hexagonal close-packed titanium by AM05 → calculated band-gap energy 0.00 eV [measured: band gap = 0 eV (a metal, no gap)]
GaAl₂PAs₂ [I4̄m2, no. 119] by HSE06@PBE → calculated band-gap energy 2.02 eV
Hf₂ZrS₆ (hafnium zirconium sulfide) [C2/m, no. 12], 2D sheet, 2 layers by PBE+D3(BJ) → calculated band-gap energy 1.07 eV
Ti₂OS₂(112̄0) surface [P6̄m2, no. 187], 10.0 Å film by DFT (PBE) → calculated band-gap energy 0.00 eV
InGaS₃ (indium gallium sulfide) [R3c, no. 161] by DFT (PBE) (remark: doubtful: the gap is so narrow that the bands may be crossed or inverted) → calculated band-gap energy 0.14 eV [measured: InGaS3 (P61): band gap = 2.73 eV (imaging spectroscopic ellipsometry)]
Sr₂H₃NSe₆ [P6̄2m, no. 189] by LAK → calculated band-gap energy 0.16 eV
zinc telluride, film, in (101̄0) orientation,, about 11 Å thick, with O for the outermost Te by DFT (PBEsol) → calculated band-gap energy 0.62 eV
intermetallic Ag₂Al₃ [P3̄m1, no. 164] by DFT (PBE) → calculated band-gap energy 0.00 eV
ilmenite-type LiTaO3 [R-3], (11-20) surface, 5.3 Å film by AM05 → calculated band-gap energy 4.02 eV [measured: bulk LiTaO3 (R3c): band gap = 4.53 eV (powder, diffuse reflectance)]
half-Heusler HfPtGe [F4̄3m, no. 216] by HSE06@PBE → calculated band-gap energy 1.39 eV
ordered Hf₀.₅Zr₀.₅STe, 2D sheet by HSEsol → calculated band-gap energy 0.00 eV
Bi₃SbTe₆ [Cm, no. 8] by HSE06@PBE → calculated band-gap energy 0.67 eV
Cu₃In₂AlO₆ (copper indium aluminum oxide) [C2/m, no. 12], (1 0 0)-oriented surface, 7.0 Å film by PBE+U+D3(BJ) → calculated band-gap energy 0.21 eV
ordered Ga₀.₆Al₀.₄P₀.₆As₀.₄(1 0 0) surface [Imm2, no. 44], 3.9 Å film by DFT (PBEsol) → calculated band-gap energy 1.75 eV
ordered W₀.₅Mo₀.₅Te₂ [Pmma, no. 51], 2D sheet, 2 layers by DFT (LDA) → calculated band-gap energy 0.97 eV
ordered AlSb₀.₅As₀.₅ [P4̄m2, no. 115] by HSE06@PBE → calculated band-gap energy 1.29 eV
RbLiS (rubidium lithium sulfide) [P4/nmm, no. 129], (1 0 0)-oriented surface, 8.7 Å film by HSE06@PBE → calculated band-gap energy 3.08 eV
Mg5In [P-62m], (10-10) surface, 4.8 Å film by DFT (r2SCAN) → calculated band-gap energy 0.00 eV
ordered Ba₀.₅Sr₀.₅Zr₀.₅Ti₀.₅O₃ [F4̄3m, no. 216] by r²SCAN0 → calculated band-gap energy 4.94 eV
stishovite (silicon dioxide), (1 0 0)-oriented surface, 6.3 Å film by DFT (PBEsol) → calculated band-gap energy 4.69 eV [measured: bulk SiO2 (P42/mnm): optical gap = 8.75 eV (single crystal, 290 K, optical absorption threshold)]
CeIr₂P₂ (cerium iridium phosphide) [P4/nmm, no. 129] by DFT (LDA) → calculated band-gap energy 0.00 eV
MoNbAs₂ (molybdenum niobium arsenide) [P3̄m1, no. 164], (101̄0)-oriented surface, 14.4 Å film by DFT (PBE) → calculated band-gap energy 0.00 eV
PdSeS(0 1 0) surface [P2₁/c, no. 14], 11.5 Å film by hybrid DFT (HSE06) → calculated band-gap energy 0.35 eV [measured: bulk PdSeS (PdS2 type): band gap = 0.65 eV]
Al₂CS(112̄0) surface [P3m1, no. 156], 5.2 Å film by HSE06@PBE → calculated band-gap energy 1.63 eV
ordered Ga₀.₅Al₀.₅Sb₀.₅As₀.₅ [R3m, no. 160] by HSE06@PBE → calculated band-gap energy 1.12 eV
Zn₃STe₂(0 1 0) surface [Cm, no. 8], 12.6 Å film by GLLB-SC → calculated band-gap energy 2.42 eV
ZrNbBSi(112̄0) surface [R3m, no. 160], 3.4 Å film by DFT (PBE) (remark: doubtful: the gap is so narrow that the bands may be crossed or inverted) → calculated band-gap energy 0.04 eV
RuCuAl4 [I422], (100) surface, 6.0 Å film by DFT (PBE) → calculated band-gap energy 0.00 eV
SrSnN₂ (strontium tin nitride) [P4/nmm, no. 129], (1 0 0)-oriented surface, 8.0 Å film by HSE03 → calculated band-gap energy 0.91 eV
Zr2NbC2N [P-3m1], (10-10) surface, 5.6 Å film by DFT (PBEsol) → calculated band-gap energy 0.00 eV
CaHfO₂F₂(112̄0) surface [R3m, no. 160], 7.4 Å film by DFT (PBE) (remark: doubtful) → calculated band-gap energy 4.06 eV
Sr2ZrTiO6 [Amm2] by PBE0 → calculated band-gap energy 5.17 eV